First-principles data

crystal	space group	system	theory	remark	result	experiment
MgGeN2(11-20) slab	P3m1	film 8.0 angstroms in thickness	SevenNet-0 (machine-learned potential)	-	surface energy σ 1.05 J/m²	-
Zr4Co4Bi3Sb (zirconium cobalt bismuth antimonide)	P-43m	-	DFT (PBEsol)	-	crystal density 9.821 g/cm³; ⟨d_NN⟩ 2.634 angstrom; cell length a 6.110 angstrom; average distance between Bi and its 4 nearest neighbours 2.658 angstrom; average distance between Sb and its 4 nearest neighbours 2.610 angstrom	-
rock-salt AgCl(001) slab	Fm-3m	film 13.6 angstroms in thickness	DFT (PBEsol)	-	⟨d_NN⟩ 2.700 angstrom; geometric slab thickness excluding atomic radii 11.05 angstrom; minimum nearest-neighbour distance 2.668 angstrom	-
InAlTe3 (indium aluminum telluride)	Cm	-	PBE+D3(BJ)	-	cell length a 7.161 angstrom; unit cell dimension b 4.109 angstrom; lattice constant c 9.866 angstrom; crystal density 6.002 g/cm³; ⟨d_NN⟩ 2.772 angstrom; conventional-cell β 90.14 °	-
MnCoSi (manganese cobalt silicide)	Pnma	-	PET-OMat-S (machine-learned potential)	-	atomic volume 11.9 Å³/atom	volume 12.27 Å³/atom (diffraction)
In2GaAsSb2	Pm	neutral indium vacancy (site 2 of 4), 24-atom supercell, referenced to the pure elements	PET-OMat-S+D3(BJ) (machine-learned potential)	-	energy of formation 2.14 eV	-
ScGa3C3	P63/mmc	neutral Ga-on-Sc antisite, 56-atom cell, from the pure elements	PET-MAD-S 1.6+D3(BJ) (machine-learned potential)	-	energy of formation 4.78 eV	-
intermetallic VAu4	I4/m	-	DFT (PBE)	-	DOS within ~0.2 eV of E_F 0.893 states/eV per atom; spin polarization near the Fermi level 65.78 %; maximum site-projected spin moment 1.878 Bohr magnetons	ordered moment 1 μB (for V, pulsed-field magnetization)
intermetallic Li5Mg(10-10) slab	P-62m	film 18.3 angstroms in thickness	RPBE	-	work function Φ 2.28 eV	-
Ba2TiVS6 (barium titanium vanadium sulfide)	P-3m1	-	SevenNet-0 (machine-learned potential)	doubtful: the cell and its end members may not have kept one structure	energy of mixing ΔE_mix (reference states: BaTiS3 and BaVS3, both in space group P63/mmc) -4.290 meV atom⁻¹	-
Y2TaNbO8 (yttrium tantalum niobium oxide)	P1	-	MACE-MPA-0 (machine-learned potential)	-	bulk modulus B_0 145 GPa	-
CoCu	R-3m	(11-20) surface, 6.2 Å film	PBE+rVV10L	doubtful: it includes the strain energy of another functional's geometry	surface energy σ 2.28 J/m²	-